DFT results

Zr2HfCN2 (I4/mmm) was studied in MACE-MPA-0 (machine-learned potential), where its elastic stiffness constant C44 equals 144.8 GPa, its isotropic Poisson ratio (VRH) equals 0.240, its polycrystalline P-wave velocity equals 7.345 km s⁻¹, its vt (polycrystal) equals 4.297 km s⁻¹ and its Debye temperature (elastic) equals 615.3 K.
Within DFT (PBEsol), antifluorite Li₂Se (Fm-3m) (remark: without LO-TO splitting) is found to have a highest phonon wavenumber at q = 0 (without LO–TO splitting) of 352 cm⁻¹.
In experiments on ReO3 (Pm-3m), the band gap is 0 eV (metallic, no gap). cubic ReO₃ was studied in RPBE, where its calculated energy band gap equals 0.00 eV.
As measured, BeTe (F-43m) has a smallest direct gap of 4.1 eV (zinc blende, 300 K, optical reflection). Within DFT (PBEsol), BeTe (F-43m) is found to have a calculated smallest valence-to-conduction band gap at the same k-point of 3.593 eV.
Within DFT-LDA, YRbTe₂ (R-3m) is found to have a Debye temperature (elastic) of 197.9 K.
As measured, unstrained AlN (wurtzite, P63mc) has a band gap of 6.2 eV (298 K). wurtzite AlN (P63mc) (+1% uniaxial strain along [11-20]) was studied in PBE+D3(BJ), where its calculated smallest valence-to-conduction band gap at the same k-point equals 4.111 eV.
Experimentally, unstrained ZnTe (P63mc) has a = 4.27, c = 6.99 Å (diffraction). Experimentally, unstrained ZnTe (cubic, F-43m) has a density of 5.636 g/cm³ (single crystal, 298 K). Within DFT (PBEsol), wurtzite ZnTe (P63mc) (-3.6% biaxial strain in the (0001) plane) is found to have an a of 4.126 angstrom, a c of 7.194 angstrom, a volumetric mass density of 6.042 g/cm3, a mean nearest-neighbour distance of 2.578 angstrom, a minimum first-shell distance around Te of 2.578 angstrom and a distance from Te to its farthest first-shell neighbor of 2.612 angstrom.
Within HSE06@PBE, minrecordite ZnCaC₂O₆ is found to have a calculated smallest valence-to-conduction band gap at the same k-point of 7.235 eV.
InGaBP₃ (P3m1) was studied in DFT (PBEsol), where its elastic stiffness constant C33 equals 218.3 GPa, its elastic stiffness constant C44 equals 44.23 GPa, its isotropic Poisson ratio (VRH) equals 0.272, its hardness (Vickers, empirical estimate) equals 7.093 GPa, its polycrystalline P-wave velocity equals 5.943 km s⁻¹ and its vt (polycrystal) equals 3.325 km s⁻¹.
Within DFT (PBEsol), Al₂InP₃ (I-4m2) (in the InAl₂As₃ lattice) is found to have a mean nearest-neighbour distance of 2.493 angstrom and a ⟨dNN⟩ (P site, 4-fold coordination) of 2.519 angstrom.
Within DFT (PBEsol), TaZrSi₂ (P4/mmm) is found to have a Debye temperature (elastic) of 354.6 K.
Al₄NiCo₃ (Im-3m) was studied in EAM (force field), where its E_mix (ref. NiAl and CoAl, both Pm-3m) equals 32.19 meV atom⁻¹.
Within MACE-MPA-0 (machine-learned potential), Hf2Ni (I4/mcm) is found to have a formation energy per atom of -0.34 eV/atom.
Measurements on AlTi (L1_0, P4/mmm) at ambient pressure find a Young's modulus of 173 GPa (298 K). Measurements on AlTi (γ, P4/mmm) at ambient pressure find a shear modulus of 70.1 GPa. γ-AlTi (P4/mmm) (at 6 gigapascals) was studied in PET-OMAD-S (machine-learned potential), where its G_Hill equals 69.39 GPa, its modulus of elasticity (Hill average) equals 176.6 GPa, its elastic stiffness constant C11 equals 201.8 GPa, its elastic stiffness constant C12 equals 73.59 GPa, its elastic stiffness constant C13 equals 106.5 GPa and its elastic stiffness constant C33 equals 189.1 GPa.
Within DFT (PBEsol), Cu₃Pt (Pm-3m) ((111) plane strained biaxially by +1.5%, remaining dimensions unchanged) (remark: doubtful) is found to have a strain energy Es of 7.342 meV atom⁻¹.
HfWMoC2 (R3m) (on the lattice of TiWMoC2) was studied in DFT (r2SCAN), where its DOS within ~0.2 eV of EF equals 0.601 states/eV per atom, its isotropically averaged Drude plasma energy equals 4.706 eV, its in-plane Drude plasma frequency equals 4.302 eV, its intraband plasma energy for polarisation parallel to the c axis equals 5.426 eV, its mean ρ0 × λ over crystal directions equals 9.235 10⁻¹⁶ Ω m² and its resistivity–mean free path product in the basal plane equals 10.50 10⁻¹⁶ Ω m².